First-principles data

According to r²SCAN, monoclinic ZnSiPBi [Cc, monoclinic] (remark: without LO-TO splitting) has a highest optical phonon frequency at Γ of 446 cm^-1.
According to HSE06, tetragonal La2Ir3PdSi4 [P-4m2, tetragonal] has a calculated band gap of 0.00 eV.
According to r²SCAN, trigonal ordered Ga0.75Al0.25P0.25As0.75 [P3m1, trigonal] has a K0 of 77 GPa.
At the PET-OMat-S (machine-learned potential) level, TaCo2 [C2/m] shows a K0 of 222 GPa.
According to HSE06, orthorhombic Mg3RuPd2InGe2 [Amm2, orthorhombic] has a density of states N(E) averaged over approximately EF ± 0.2 eV of 0.360 states/eV per atom.
At the r²SCAN level, Sr5N2Se2 [C2/m] shows an average electron effective mass of 0.28 m0.
At the PET-MAD-S 1.6 (machine-learned potential) level, rhombohedral Al3B2P3As2 [R3m, rhombohedral] shows a wavenumber of the lowest-lying optical phonon at the Brillouin zone centre (negative if imaginary) of 70.33 cm^-1.
According to GGA-PBEsol, tetragonal BaAgPO4 [P-42_1m, tetragonal] has an optical transition energy (median) of 9.593 eV and a ΔE vs. I-4 order of 59.66 meV/atom.
According to r²SCAN+rVV10, tetragonal Ta4RuFe3 [P4/mmm, tetragonal] has a net magnetic moment μ of 0.47 μB per atom.
According to PBE0-1/3, monoclinic NaScAs2O7 [C2, monoclinic] ((001) biaxial strain, ε∥ = +2%, ε⊥ = 0) has a calculated lowest direct bandgap of 7.266 eV.
At the DD-r²SCANH level, hexagonal CdSe (shear strain of +4.5% between the [0001] and [11-20] directions) shows a calculated lowest direct bandgap of 1.849 eV. In the lab, unstrained CdSe (P63mc) shows a band gap of 1.74 eV (300 K).
According to optB86b-vdW, hexagonal La2O2S (biaxially strained by +4.5% in the (0001) plane) has an atomic volume of 20.5 Å³ per atom. Experiment gives unstrained La2O2S (P-3m1) a volume of 19.70 Å³/atom (diffraction).